Simulation summary

MACE-MPA-0 (machine-learned potential) run on cubic CsPbBr3 in Pm-3m finished: average volume per atom = 43.5 Å³/atom [experiment: volume = 40.45 Å³/atom (diffraction)]